First-principles data

- tetragonal yttrium orthovanadate in No. 141: r²SCAN+rVV10 κ_lat along the a axis at 300 K from the phonon Boltzmann equation in r2SCAN 8.32 W/(m·K), b-axis lattice thermal conductivity at 300 K from the Boltzmann transport equation with r2SCAN 8.32 W/(m·K), c-axis κ_lat at 300 K from first-principles Boltzmann transport (r²SCAN) 10.78 W/(m·K), mean free path above which phonons carry half of the heat at 300 K (Boltzmann transport, r²SCAN) 25.7 nm, isotopically pure average lattice thermal conductivity at 300 K (r2SCAN, BTE) 9.15 W/(m·K), proportion of heat-carrying phonon scattering due to four-phonon interactions in an r2SCAN BTE calculation at 300 K 9.1 % [experimental value: thermal conductivity = 8.9 W/(m K) (in the basal plane, 295 K, quasi-one-dimensional flash method), thermal conductivity = 9.5 W/(m K) (single crystal, along c, undoped, approximate literature average)]
- tetragonal MgHg2CdTe4 in No. 121: r2SCAN κ_lat along the a axis at 300 K from the phonon Boltzmann equation in r2SCAN 0.89 W/(m·K), b-axis lattice thermal conductivity at 300 K from the Boltzmann transport equation with r2SCAN 0.89 W/(m·K), c-axis κ_lat at 300 K from first-principles Boltzmann transport (r²SCAN) 0.63 W/(m·K), mean free path above which phonons carry half of the heat at 300 K (Boltzmann transport, r²SCAN) 25.4 nm, isotopically pure average lattice thermal conductivity at 300 K (r2SCAN, BTE) 0.81 W/(m·K), proportion of heat-carrying phonon scattering due to four-phonon interactions in an r2SCAN BTE calculation at 300 K 34.0 %